Simulation summary

PET-OMAD-S (machine-learned potential) predicts that WC-type NbN in P-6m2 has an elastic constant C44 of 183.9 GPa, a Poisson's ratio (Hill average) of 0.239, a longitudinal speed of sound in a polycrystal of 8.088 km/s, a transverse speed of sound in a polycrystal of 4.739 km/s and an elastic Debye temperature of 710.6 K. In experiments on NbN (hexagonal epsilon-NbN, P63/mmc), the Poisson's ratio is 0.272 (ceramic, 300 K, ultrasonic interferometry), the longitudinal speed of sound is 8.77 km/s (ceramic, 300 K, ultrasonic interferometry) and the transverse speed of sound is 4.91 km/s (ceramic, 300 K, ultrasonic interferometry). In experiments on NbN (phase not stated), the Debye temperature is 309 K. PET-OMat-S (machine-learned potential) gives Sc2Zr2BiSb in I4mm an elastic constant C44 of 28.40 GPa, a Poisson's ratio (Hill average) of 0.332, a longitudinal speed of sound in a polycrystal of 4.123 km/s, a transverse speed of sound in a polycrystal of 2.070 km/s and an elastic Debye temperature of 240.3 K. MACE-MPA-0 (machine-learned potential) gives CdGaAsS in R3m an elastic constant C44 of 20.16 GPa, a Poisson's ratio (Hill average) of 0.330, a longitudinal speed of sound in a polycrystal of 4.163 km/s, a transverse speed of sound in a polycrystal of 2.097 km/s and an elastic Debye temperature of 239.0 K. PET-MAD-S 1.6 (machine-learned potential) gives Hg2Zn3Se5 in R3m an elastic constant C44 of 18.92 GPa, a Poisson's ratio (Hill average) of 0.324, a longitudinal speed of sound in a polycrystal of 3.555 km/s, a transverse speed of sound in a polycrystal of 1.813 km/s and an elastic Debye temperature of 205.8 K. GGA-PBEsol predicts that CdGaSbTe in R3m has an elastic constant C44 of 18.62 GPa, a Poisson's ratio (Hill average) of 0.298, a longitudinal speed of sound in a polycrystal of 3.592 km/s, a transverse speed of sound in a polycrystal of 1.928 km/s and an elastic Debye temperature of 203.5 K. MACE-MPA-0 (machine-learned potential) gives In3B2NAs4 in R3m an elastic constant C44 of 20.81 GPa, a Poisson's ratio (Hill average) of 0.349, a Vickers hardness (empirical estimate) of 3.188 GPa, a longitudinal speed of sound in a polycrystal of 4.042 km/s, a transverse speed of sound in a polycrystal of 1.946 km/s and an elastic Debye temperature of 239.0 K. HSE06 hybrid DFT gives Sr2PdCuN in P4/mmm an elastic constant C44 of 23.73 GPa, a Poisson's ratio (Hill average) of 0.261, a longitudinal speed of sound in a polycrystal of 4.463 km/s, a transverse speed of sound in a polycrystal of 2.538 km/s and an elastic Debye temperature of 304.4 K. MACE-MPA-0 (machine-learned potential) predicts that TaAg2Al3 in P4mm (remark: doubtful: the cell is unstable against strain in DFT) has an elastic constant C44 of 20.58 GPa, a Poisson's ratio (Hill average) of 0.388, a longitudinal speed of sound in a polycrystal of 4.278 km/s, a transverse speed of sound in a polycrystal of 1.833 km/s and an elastic Debye temperature of 242.1 K. PET-OMat-S (machine-learned potential) predicts that Nb4ZnAlN2 in P-6m2 (remark: doubtful: it relaxed to a cell whose proportions differ from the given one's by over 8%) has an elastic constant C44 of 103.1 GPa, a Poisson's ratio (Hill average) of 0.296, a longitudinal speed of sound in a polycrystal of 6.079 km/s, a transverse speed of sound in a polycrystal of 3.275 km/s and an elastic Debye temperature of 445.8 K. GGA-PBEsol gives La6BiAsO12 in R-3 an elastic constant C44 of 38.95 GPa, a highest zone-centre vibration of the computed cell of 493.9 cm⁻¹, a Poisson's ratio (Hill average) of 0.354, a longitudinal speed of sound in a polycrystal of 5.177 km/s, a transverse speed of sound in a polycrystal of 2.463 km/s and an elastic Debye temperature of 320.8 K. EAM (force field) predicts that Ti4CoAg in P4/mmm (remark: doubtful: it relaxed to a cell whose proportions differ from the given one's by over 8%) has an elastic constant C44 of 62.41 GPa, a Poisson's ratio (Hill average) of 0.352, a longitudinal speed of sound in a polycrystal of 5.103 km/s, a transverse speed of sound in a polycrystal of 2.437 km/s and an elastic Debye temperature of 319.7 K. rVV10 predicts that Si2GeSSe5 in P3m1 has an elastic constant C44 of 8.95 GPa and a Poisson's ratio (Hill average) of 0.272.